Computed values

Within DFT-PBE, Sr2ZrRuO6 [I4/m] (-1% uniaxial strain along [001]) is found to have a V/N of 13.2 Å3/atom.
Within PBE+D3(BJ), α-thallium (at a pressure of 4.5 GPa) is found to have a ρλ perpendicular to the c-axis of 10.94 10⁻¹⁶ Ω m² and a c-axis resistivity–mean free path product of 7.852 10⁻¹⁶ Ω m².
InGaAsP [Pmn2₁, No. 31] was studied in PET-OMat-S (machine-learned potential), where its lowest zone-center optical phonon frequency (negative if imaginary) equals 61.91 cm-1.
Within DFT-PBEsol, AgBiO2 [R-3m] is found to have a V/N of 14.9 Å3/atom.
Within HSE06@PBE, a sheet of Al4TeSe2S (+3% biaxial strain in its plane) is found to have a calculated band gap of 2.39 eV.
Within MACE-MPA-0 (machine-learned potential), AgIn [P-6m2] (+1% biaxial strain in the (11-20) plane) is found to have a strain-induced change in total energy of 0.791 meV/atom and a direction-averaged in-plane stress σip (positive for tension) of 0.588 GPa.
LaYO₃ (lanthanum yttrium oxide) [P3m1, No. 156] (+1.5% (101̄0) biaxial strain) was studied in DFT-PBE, where its V/N equals 15.4 Å3/atom.
NaSbSTe [Pmm2, No. 25] (at a pressure of 2 GPa) was studied in DFT-PBE, where its V/N equals 25.7 Å3/atom.
Within SCAN, Mg₄Se₃Te [Cm, No. 8] is found to have a calculated direct band gap of 2.637 eV.
Within PBE+D3(BJ), Sn₄GeSe₁₀ [P3̄m1, No. 164] is found to have a V/N of 24.8 Å3/atom.
Within DFT-PBEsol, ZrMoP2 [Imm2] (+1% uniaxial strain along [001]) is found to have a V/N of 16.0 Å3/atom.
β-Cu2P2O7 [C2/m] was studied in DFT (LDA), where its net magnetic moment μ equals 0.15 μB per atom.
Within DFT-PBE, Hf₂VRu₃As₃ [Ima2, No. 46] is found to have a V/N of 15.8 Å3/atom.
Within GW (G0W0@PBE), AgSbSe₂ (silver antimony selenide) [P3m1, No. 156] is found to have a calculated band gap of 0.66 eV. In experiments on AgSbSe2 (Fm-3m), the band gap is 0.58 eV (298 K).
TiC (titanium carbide) [Fm3̄m, No. 225] (at the lattice parameters of VC) was studied in DFT-r2SCAN, where its bulk modulus B equals 426 GPa. In experiments on unstrained TiC (rock-salt, Fm-3m), the bulk modulus is 242 GPa.
Within DFT (LDA), 1T-TiSe2 [P-3m1] (+2% biaxial strain in the (0001) plane) (remark: doubtful: the average over energy may be far from the value at the Fermi level itself, and can even change the other way) is found to have a near-Fermi-level density of states (DOS, window half-width ≈ 0.2 eV) of 0.343 states/eV per atom.
Hg3S2Se [P3m1] (at 3 GPa) was studied in PET-MAD-S 1.6 (machine-learned potential), where its V/N equals 25.9 Å3/atom.
BaSrTi₂O₆ (BST50) [Fm3̄m, No. 225] (under uniaxial strain of +1.5% in the [111] direction) was studied in rigid-ion Morse (force field), where its lowest zone-center optical phonon frequency (negative if imaginary) equals 124.0 cm-1.
Within PET-OMAD-S (machine-learned potential), BaTaTe3 [P63/mmc] is found to have an elastic constant C44 of 8.10 GPa.
InAuSb2 [P3m1] was studied in DFT-PBEsol, where its lowest zone-center optical phonon frequency (negative if imaginary) equals 25.08 cm-1.
In₄Se₃S [P3m1, No. 156] was studied in PBE+rVV10L, where its electron effective mass equals 0.09 m₀.
Within DFT-PBEsol, Ge₅SiN₈ [F4̄3m, No. 216] (-1% (001) biaxial strain) is found to have a hole effective mass (harmonic mean over directions) of 0.697 m₀.
Within DFT-PBE, PbCdH₄ [P4/mmm, No. 123] (at a pressure of 8 GPa) is found to have a near-Fermi-level density of states (DOS, window half-width ≈ 0.2 eV) of 0.081 states/eV per atom.
CaCd₂P₂ [P3̄m1, No. 164] (under uniaxial strain of +1.6% in the [112̄0] direction) was studied in DFT-PBEsol (remark: doubtful), where its one-third of the trace of the high-frequency dielectric tensor equals 12.30 and its n∞ (orientational average) equals 3.508.
Within WC, B2NP [P-6m2] is found to have a calculated band gap of 0.40 eV.
Within DFT-PBEsol, MgCdTe₂ [R3m, No. 160] is found to have a V/N of 33.8 Å3/atom.
Ba2TiMoO6 [P4/mmm] (-3.6% uniaxial strain along [110]) was studied in DFT-PBEsol, where its near-Fermi-level density of states (DOS, window half-width ≈ 0.2 eV) equals 0.230 states/eV per atom, its strain-induced change in total energy equals 15.60 meV/atom and its stress along the uniaxial loading direction (positive for tension) equals -10.82 GPa.
Ag2AlInTe4 [I-4] was studied in mBJ, where its electron effective mass equals 0.16 m₀.
NbP (niobium phosphide) [I4₁md, No. 109] was studied in PET-OMAD-S (machine-learned potential), where its bulk modulus B equals 177 GPa. In the lab, it shows a bulk modulus of 207 GPa (synchrotron XRD in a diamond anvil cell).
Within DFT (LDA), Cd₂Zn₃SeTe₄ [Imm2, No. 44] is found to have an E_form of -0.40 eV per atom.
Within DFT-PBE, CdHgZn₂S₄ [P3m1, No. 156] (-2% (0001) biaxial strain) (remark: doubtful) is found to have a static dielectric constant κ of 12.1.
C15 HfZn₂ was studied in DFT-PBEsol, where its V/N equals 15.8 Å3/atom. As measured, HfZn2 (Fd-3m) has a volume of 16.34 Å³/atom (diffraction).